According to PET-OMat-S (machine-learned potential), tetragonal InH2F (space group P4/mmm) (uniaxial strain ε = -0.75% along [001]) has a volume per atom of 15 Å³ per atom. Experiment gives PdBi2 (I4/mmm) a volume of 24.46 Å³/atom (diffraction). At the revPBE level, orthorhombic PdBi2 (space group Pnnm) shows a volume per atom of 28 Å³ per atom. According to PBEsol, tetragonal ordered Hf0.5Zr0.5O2 (space group P-4m2) (under 9 GPa) has a volume per atom of 10 Å³ per atom. According to Tersoff (force field), trigonal ordered Si0.5Ge0.5 (space group P3m1) (under biaxial strain of -3% in the (11-20) plane) has a volume per atom of 20 Å³ per atom. According to PBE, rhombohedral MgGeSi (space group R3m) has a volume per atom of 20 Å³ per atom. At the MACE-MPA-0 (machine-learned potential) level, monoclinic Cd2SnSiN4 (space group Pc) shows a volume per atom of 14 Å³ per atom. Experiment gives B13N2 (R-3m) at ambient pressure a volume of 7.00 Å³/atom (297 K, diffraction). At the r2SCAN level, B13N2 (space group R-3m) (at 4 GPa) shows a volume per atom of 7 Å³ per atom. At the r2SCAN level, tetragonal Pb3Zr2SnO9 (space group P4/mmm) (under 3 GPa) shows a volume per atom of 14 Å³ per atom.